Computed values

AlY2N in #63, (001)-oriented surface by r2SCAN => work function 2.88 eV
R-MnO2 by r²SCAN+rVV10 => largest atomic moment 2.44 μB, magnetisation 0.00 T, lead of parallel spins over the best other order -51 meV per magnetic atom [experiment: MnO2 (P42/mnm): ordered moment = 2.34 μB (for Mn)]
Cr2Ti3Si3 in #12 by r2SCAN => bulk modulus 124 GPa
Re4TaC3 in #187 by r2SCAN => net magnetic moment 0.00 μB per atom
CdCuW4Ta4 in #12, (001)-oriented surface by r2SCAN => surface energy 0.62 J/m²
TaRh in P4/mmm by r2SCAN => shear modulus 88 GPa, Young's modulus 238 GPa
PbBaS2 in #38 by HSE06 => calculated least direct gap 2.81 eV
SnO2 in #14, (011)-oriented surface by r²SCAN+rVV10 => ionization potential 7.41 eV [experiment: SnO2 (P42/mnm): ionisation energy = 7.9 eV (valence band maximum relative to vacuum)]
ThAsI in #62 by HSE06 => calculated least direct gap 1.23 eV
pyrite-type CdS2 in Pa-3 by r2SCAN => volume 21.3 Å³ per atom
Ga9Au2Ca3 in #71 by r2SCAN => formation energy -0.50 eV per atom
chalcopyrite MgSiP2, phosphorus vacancy (VP) by the study of a defect in HSE06 (with r²SCAN's lattice and size correction) => defect's donor level by HSE06, below the conduction-band bottom 0.89 eV, defect's acceptor level by HSE06, above the valence-band top 1.45 eV, distance of the anion vacancy's deepest level from a band edge, by HSE06 0.89 eV
Ir4SiTe7 in #146, (10-11)-oriented surface, slab: large by BEEF-vdW, on RPBE's structures => adsorption energy of H by BEEF-vdW -0.61 eV, adsorption energy of O by BEEF-vdW 0.56 eV, adsorption energy of H less that of O by BEEF-vdW -1.16 eV
4H-InN in #186 by HSE06 => calculated band gap 0.59 eV [experiment: InN (phase not stated): band gap = 0.7 eV (approximate, revised value)]
Hf2NiS4 in #12, interstitial hydrogen atom (H(i)) by r²SCAN, against HSE06's band edges => defect's donor level, below the conduction-band bottom 0.15 eV, defect's acceptor level, above the valence-band top 0.77 eV, defect's deepest level, from the nearer band edge 0.15 eV, formation energy of interstitial H⁺ at the valence-band top 1.20 eV
BiCs3S4 in #62 by r²SCAN+rVV10 => volume 36.6 Å³ per atom
PbAl16Ni31Hf16 in #119 by r2SCAN => density 9.82 g/cm³, energy above competing phases 59 meV/atom, cohesive energy 5.37 eV/atom, states at Fermi level 0.70 per eV per atom
Ga16Co7Ti in #139 by r2SCAN => density 7.11 g/cm³, energy above competing phases 46 meV/atom, cohesive energy 3.66 eV/atom, states at Fermi level 0.43 per eV per atom
Ti4KGeO2Te2 in #38 by r2SCAN => volume 20.3 Å³ per atom
AlGaZn4As2Se4 in #3 by r2SCAN => shear modulus 34 GPa, Young's modulus 87 GPa
Cu5Sc3 in #123, (104)-oriented surface by PBEsol => work function 3.78 eV
Zr2Au3Al4 in Cmce, (110) surface by r2SCAN => surface energy 1.62 J/m²
Ni2Mn in #12 by r2SCAN => density 8.38 g/cm³, energy above competing phases 32 meV/atom, cohesive energy 4.38 eV/atom, states at Fermi level 0.57 per eV per atom
Zn9CuNi12RbSb2 in #123, (001)-oriented surface, NSP calculation by r2SCAN => surface energy 0.30 J/m²